formula, space group, system, theory, remark, result, observed
Ta4NbC5, -, "(100) film, about 9 Å thick ({211} on the underlying cubic axes), with W for the outermost Ta", r²SCAN, -, work function 4.8 eV, -
trigonal VSe₂ (vanadium diselenide), P-3m1, "Cl substituting for Se, (0001)-oriented, in-plane biaxial strain of +1.5%, 1 of 16 sites doped", DFT-LDA, -, density of states within about 0.4 eV of the Fermi level 0.685 states/eV per atom; spin polarisation near the Fermi level -7.06 %; largest spin moment on one atom 0.785 μB, -
rutile germanium dioxide (0 0 1) surface, -, t_film = 8.7 Å, DFT-LDA, doubtful: it includes the strain energy of another functional's geometry, surface energy 2.5 J/m², -
LaAgO2, R-3m, "(11-20) surface, 5.8 Å film", HSE06@PBE, -, calculated smallest direct gap 3.641 eV, -
ε-SnCu₃, Pmmn, "Ag substituting for Cu (site 1 of 2), 16.7% Ag substitution", GGA-PBEsol, -, density of states within about 0.4 eV of the Fermi level 0.254 states/eV per atom, -
rhombohedral GaYO₃, R3c, -, GGA-PBEsol, -, calculated band gap 3.3 eV, -
orthorhombic ordered Sn₀.₂₅Si₀.₅Ge₀.₂₅, Fmm2, -, GFN1-xTB (tight binding), -, shear modulus (Hill average) 22.16 GPa; Young's modulus (Hill average) 60.31 GPa; energy of mixing from SnSi3 and SnGe3 in the Fmm2 structure -122.3 meV/atom; Poisson's ratio (Hill average) 0.361; Vickers hardness (empirical estimate) 3.346 GPa; longitudinal speed of sound in a polycrystal 5.067 km/s, -
rhombohedral Al₂NP (11-20) surface, R3m, t_film = 3.4 Å, GGA-PBE, doubtful: it includes the strain energy of another functional's geometry, surface energy 0.4 J/m², -
orthorhombic AgAu₄ (0 0 1) surface, Immm, t_film = 14.7 Å, EAM (force field), -, surface energy 1.2 J/m², -
monoclinic Al₅GaSb₃As₃, Pm, -, SevenNet-l3i5 (machine-learned potential), -, shear modulus (Hill average) 23.10 GPa; Young's modulus (Hill average) 61.08 GPa; highest zone-centre vibration of the computed cell 328.7 cm⁻¹; energy of mixing from GaAl5Sb6 and GaAl5As6 in the Pm structure 35.30 meV/atom; Poisson's ratio (Hill average) 0.322; Vickers hardness (empirical estimate) 3.488 GPa, -
TaSi4C5, P3m1, "Ge substituting for Si (site 1 of 4), 1 in 16", GFN1-xTB (tight binding), "doubtful: the average over energy may be far from the value at the Fermi level itself, and can even change the other way", density of states within about 0.4 eV of the Fermi level 0.208 states/eV per atom, -
orthorhombic SiO₂ (silica), C222₁, "(1 1 0) face, t_film = 4.4 Å", r²SCAN, -, electron affinity 2.4 eV, "SiO2 (amorphous): electron affinity 0.9 eV (300 K, approximate)"
trigonal AlGa₂As₂Sb (11-20) surface, P3m1, t_film = 10.4 Å, GGA-PBE, -, mean distance to the nearest neighbour 2.511 Å; distance between the film's outermost nuclei 9.332 Å; shortest distance between two atoms 2.446 Å, -
triclinic Al₂Ga₄AsP₅, P1, -, MS2, doubtful, mean electron effective mass 0.33 electron masses, -
NbWS2Se2, Cm, "sheet, 3 layers", GGA-PBEsol, doubtful, work function 5.5 eV, -
R8 germanium, R-3, "substitutional In (site 2 of 2), substituted fraction x = 1/32", GGA-PBE, -, lattice constant a 9.985 Å; lattice constant c 6.033 Å; mean distance from the doped site to its 4 nearest neighbours 2.750 Å; change in volume per atom 1.229 %, -
Li2PNO2, Cmc21, "C substituting for N, 12.5% C", r²SCAN+D4, -, calculated widest gap near the Fermi level 4.038 eV; calculated gap between filled and empty levels 1.845 eV, -
Hf2TaC3, Immm, -, GGA-PBEsol, -, formation energy -0.9 eV per atom, -
orthorhombic ordered Sn₀.₅Ge₀.₅O₂ (1 0 0) surface, Cmmm, t_film = 6.5 Å, GGA-PBEsol, -, ionization potential 8.2 eV, -
GeSb2Se2Te2, R3m, "sheet, 1 layer", HSE, -, calculated smallest direct gap 0.743 eV, -
orthorhombic Hf₂MgO₅ (0 1 0) surface, Cmcm, t_film = 10.3 Å, GGA-PBE, -, mean distance to the nearest neighbour 1.991 Å; distance between the film's outermost nuclei 9.684 Å; shortest distance between two atoms 1.885 Å, -
trigonal ordered Si₀.₅Ge₀.₃₇₅Sn₀.₁₂₅, P3m1, "neutral vacancy on the Ge sublattice (next to 4 Ge), 32-atom supercell", GGA-PBEsol, -, mean outward shift of the defect site's first shell of neighbours -0.214 Å; largest shift of a host atom 0.323 Å, -
monoclinic Al₅In, C2/m, -, GGA-PBE, -, density of states within about 0.2 eV of the Fermi level 0.421 states/eV per atom, -
epsilon-dititanium nitride (0 0 1) surface, P4₂/mnm, t_film = 7.5 Å, rVV10, -, work function 3.6 eV, -
orthorhombic MoW₂Si₆ (1 0 0) surface, Fmmm, t_film = 6.8 Å, GGA-PBE, -, mean distance to the nearest neighbour 2.550 Å; distance between the film's outermost nuclei 4.622 Å; shortest distance between two atoms 2.522 Å, -
beta-molybdenum diboride, -, -, GGA-PBEsol, -, lattice constant a 3.003 Å; lattice constant c 20.80 Å, "a = 3.008, c = 20.886 Å (powder, 300 K, X-ray diffraction)"
α-lead(II) oxide, P4/nmm, "freestanding sheet, thickness of 2 layers", GGA-PBEsol, -, electron affinity 2.4 eV, -
GaVC2, R3m, "(11-20) surface, 4.9 Å film", GGA-PBEsol, -, mean distance to the nearest neighbour 1.867 Å; distance between the film's outermost nuclei 3.340 Å; shortest distance between two atoms 1.775 Å, -
ScInGa3AlN6, Cm, -, GGA-PBEsol, -, volume 12 Å³ per atom, -
orthorhombic Sn₂MgO₃, Cmc2₁, -, SevenNet-l3i5+D3(BJ) (machine-learned potential), doubtful: it relaxed to a cell whose proportions differ from the given one's by over 8%, volume 16 Å³ per atom, -
MoSiC2, R3m, "(11-20) surface, 4.7 Å film", GGA-PBE, -, surface energy 1.8 J/m², -
trigonal ordered ScIn₀.₅Ga₀.₅O₃ (10-10) surface, P-3m1, t_film = 5.8 Å, HSE, -, calculated band gap 2.8 eV, -